DFT results

Formula  Space group  Case  Functional  Computed bandgap energy [eV]  lab value
Hf2SiGeO8  I-4m2  -  HSE06@PBE  6.8  -
scandium orthotantalate  P2/m, monoclinic  freestanding sheet, 1L nanosheet  r2SCAN  4.1  -
SrB6  Pm-3m  -  r2SCAN  0.0  band gap 1.15 eV (cubic hexaboride, single crystal, ARPES)
Y₃UBi₄  Pm3̄m, cubic  -  HSE06  0.0  -
Sn₃S₂Se₄  -  freestanding sheet  HSE06  1.6  -
ScAuZnAl  -  (110) surface slab, t ≈ 9 Å, outermost Zn atoms replaced with Hg  HISS+SOC  0.0  -
TlSbF6  C2/m  (100) surface, 7.6 Å film  HSE12s  5.8  -
PbCdZn₂Se₄(100)  I4̄, tetragonal  9.2 Å thin film  HSE06  2.9  -